Calculated properties

Crystal	Space group	Case	lab value	Theory	Remark	Result
rhombohedral AgCrS2	#160	-	-	PET-OMat-S (machine-learned potential)	-	lowest optical phonon frequency at Γ (imaginary shown as negative) 32.14 cm^-1
orthorhombic BiO6Pb2Ta	#25	-	-	r2SCAN+rVV10	-	calculated energy gap 1.6 eV
cubic BaO6SrTi2	#225	-	BaO6SrTi2 (alloy, Pm-3m): band gap = 3.46 eV (film, optical absorption edge)	PBE	-	calculated energy gap 1.8 eV
tetragonal Al5Cu2Ni3	#123	+3% uniaxial deformation along [110]	-	PBE	-	cell parameter a 2.961 Å; unit-cell edge length c 14.49 Å; ρ_calc 5.725 g/cm^3; average nearest-neighbour interatomic distance 2.508 Å; shortest center-to-vertex distance in the Cu coordination polyhedron 2.569 Å; d_max from Cu to its first coordination shell 2.961 Å
LaCr4Si2	Pnnm	-	-	PBE	-	net magnetic moment μ 0.0 μB per atom
ilmenite CdO3Sn	-	-1% (0001) biaxial strain	unstrained CdO3Sn (ilmenite, R-3): band gap = 3.07 eV	HSE06@PBE	-	calculated energy gap 2.8 eV
HfGeSi4N8	Pm	-1.2% biaxial strain in the (001) plane	-	PBEsol	doubtful	hole eff. mass (directional harmonic avg.) 1.331 m_0
rock-salt LaN	Fm-3m	-	-	HSE06	-	calculated minimum direct band gap 0.807 eV
orthorhombic CoGeSc3Si2	#62	-	-	PBE	-	net magnetic moment μ 0.0 μB per atom
orthorhombic B4Fe	-	-	-	PBE	-	enthalpy of formation -0.2 eV atom⁻¹
orthorhombic InN7Sc6	#71	applied [100]–[001] shear of +6.75%	-	LDA	doubtful: the gap is so narrow that the bands may be inverted	average electron effective mass 0.24 m_0
tetragonal HfS4W	#115	-	-	PBE	-	cell volume per atom 19 Å3/atom
monoclinic F12Fe3K2Li	#12	-	-	r2SCAN	-	largest atomic spin magnetic moment 4.270 μB
anhydrite II (CaO4S)	-	-	-	PBEsol	-	d_max from S to its first coordination shell 1.485 Å
cubic AlNTi3	#221	+3% uniaxial deformation along [110]	-	RPBE	-	total energy per atom referenced to zero strain 3.083 meV atom⁻¹; axial stress under uniaxial loading (tensile positive) 2.724 GPa
orthorhombic GaRu2	#65	-	-	MACE-MPA-0 (machine-learned potential)	-	Γ-point frequency of the computational cell's topmost phonon branch 147.6 cm^-1
IrCoGeSi	P21	+1% uniaxial strain along [001]	-	PBEsol	doubtful: the average over energy may be far from the value at the Fermi level itself, and can even change the other way	near-Fermi-level density of states (DOS, window half-width ≈ 0.2 eV) 0.307 states/eV per atom
WO2	P63/mmc	-	-	GW (G0W0 from PBE)	-	calculated minimum direct band gap 2.232 eV
orthorhombic Hf2NbO8Zr	#25	+1% (001) biaxial strain	-	PET-OMat-S (machine-learned potential)	-	total energy per atom referenced to zero strain 3.705 meV atom⁻¹; mean biaxial stress (tension positive) 5.208 GPa
monoclinic CoLaSb3	#12	-	-	MACE-MPA-0 (machine-learned potential)	-	enthalpy of formation -0.4 eV atom⁻¹
tetragonal La2NiS4	#139	-3% uniaxial deformation along [001]	-	HSE06	-	largest atomic spin magnetic moment 0.702 μB
monoclinic Ni5Pd3	#10	-	-	LDA	-	near-Fermi-level density of states (DOS, window half-width ≈ 0.2 eV) 1.686 states/eV per atom; DOS spin polarization near E_F -71.27 %; largest atomic spin magnetic moment 0.771 μB
orthorhombic NbW6	#69	-	-	PBE	-	d_max from W to its first coordination shell 3.248 Å
antiperovskite Sr3SnO	Pm-3m	-1% uniaxial strain along [110]	-	PBE	without LO-TO splitting	highest Γ-point phonon frequency 244 cm^-1